Ca3Cr3(PO4)4 (P-1): theory against experiment

Volume: calculated: r2SCAN+U 12.78 Å³/atom | measured: 12.71 Å³/atom (diffraction)